DFT results

CsCl-type MnNi
functional: DFT-PBE
remark: not the ground state
atomic volume: 12.2 Å³ per atom
measured: volume 13.23 Å³/atom (diffraction)

Pb2BiTaO6 [P4/mmm, no. 123], at p = 6 GPa
functional: SevenNet-0 (machine-learned potential)
atomic volume: 14.9 Å³ per atom

NiCuAl2 [P2/m, no. 10], (001) plane strained biaxially by +1%
functional: PET-OMat-S (machine-learned potential)
atomic volume: 13.1 Å³ per atom

TiPtSi [F-43m]
functional: DFT-r2SCAN
atomic volume: 16.8 Å³ per atom

ScB2N3 [Cmcm]
functional: r²SCAN+rVV10
atomic volume: 9.2 Å³ per atom

As4SeS [Pc, no. 7]
functional: vdW-DF-cx
atomic volume: 22.4 Å³ per atom

auricupride (Cu3Au)
functional: DFT (LDA)
atomic volume: 12.5 Å³ per atom
measured: volume 13.08 Å³/atom (diffraction)

CdHfO3 (cadmium hafnate) [Pm-3m, no. 221]
functional: DFT-r2SCAN
remark: doubtful
atomic volume: 13.4 Å³ per atom

inverse spinel magnesium gallium oxide [Imma, no. 74]
functional: DFT-r2SCAN
atomic volume: 10.1 Å³ per atom

W2MoVS8 [Pmm2, no. 25], (010) plane strained biaxially by +0.75%
functional: DFT (LDA)
atomic volume: 16.8 Å³ per atom

AuGaTe2 [P4/nmm, no. 129], (001) plane strained biaxially by -1.5%
functional: MACE-MPA-0 (machine-learned potential)
atomic volume: 24.5 Å³ per atom

CdBeTiPb2 [P4/nmm, no. 129]
functional: DFT-PBE
atomic volume: 24.4 Å³ per atom